[PBE+D4] LiN₃Na₂O₆ (Imm2), (010) face, 5.1 Å thin film: valence band maximum below the vacuum level = 5.0 eV
[B3LYP] monoclinic ZrO2 (P21/c), Nb substituting for Zr, 25% Nb: calculated largest spacing between adjacent energy levels near the Fermi level = 3.001 eV, calculated electronic gap between occupied and empty levels = 1.856 eV, net spin magnetization integrated over the cell = 1 Bohr magnetons, largest single-site spin moment (m_max) = 0.806 Bohr magnetons; vs experiment: undoped ZrO2 (P21/c): band gap = 5.5 eV
[PBE] skutterudite LaOs₄P₁₂, Sb_P, site fraction 1/24 (remark: doubtful: it includes the strain energy of another functional's geometry): substitutional energy = 1.8 eV
[rev-vdW-DF2] C (R-3m), sheet, 4 layers: average distance from each atom to its closest neighbor = 1.423 Å, out-of-plane distance between the outermost atoms = 10.30 Å, mean interlayer spacing ⟨d⟩ = 3.432 Å
[PBEsol] PbS₃Zr (Pnma), (010) face, 3.7 Å thin film (remark: doubtful: it includes the strain energy of another functional's geometry): surface energy = 0.5 J m-2
[LDA] AsGa₂InPSb (P1): energy relative to the composition-weighted average of InGa₂PAs₂ and InGa₂PSb₂ in their Imm2 forms = 9.770 meV/atom
[r2SCAN] Cu₃Ni₃S₅Se (P3m1): mean density of states in a window of roughly ±0.4 eV centred on EF = 0.522 states/eV per atom, energy relative to the composition-weighted average of CuNiS₂ and CuNiSe₂ in their P3m1 forms = 14.02 meV/atom
[PBEsol] CuPt-ordered InGaP2 (R3m), (11-20) surface, 6.0 Å film: electron affinity = 4.9 eV
[RPBE] ordered Ta₀.₅Nb₀.₅C (C2/m), (100) face, 4.4 Å thin film (remark: doubtful: it includes the strain energy of another functional's geometry): surface energy = 1.5 J m-2
[PBE] AsBi₂Ga₃ (Imm2), (010) face, 19.4 Å thin film (remark: doubtful: it includes the strain energy of another functional's geometry): surface energy = 0.3 J m-2
[rev-vdW-DF2] PdSSe (P2₁/c), neutral Pd_Se, calculated in a cell of 24 atoms: average nearest-neighbor outward relaxation at the defect site = -0.141 Å, maximum displacement of a host atom from its unrelaxed position = 0.506 Å
[LAK] ordered W₀.₅Mo₀.₅Se₂ (P6̄m2), (0001) biaxial strain, ε∥ = -1.6%: calculated largest spacing between adjacent energy levels near the Fermi level = 1.024 eV, calculated electronic gap between occupied and empty levels = 1.024 eV; vs experiment: W0.5Mo0.5Se2 (monolayer, P63/mmc): optical gap = 1.57 eV (monolayer, 300 K, photoluminescence)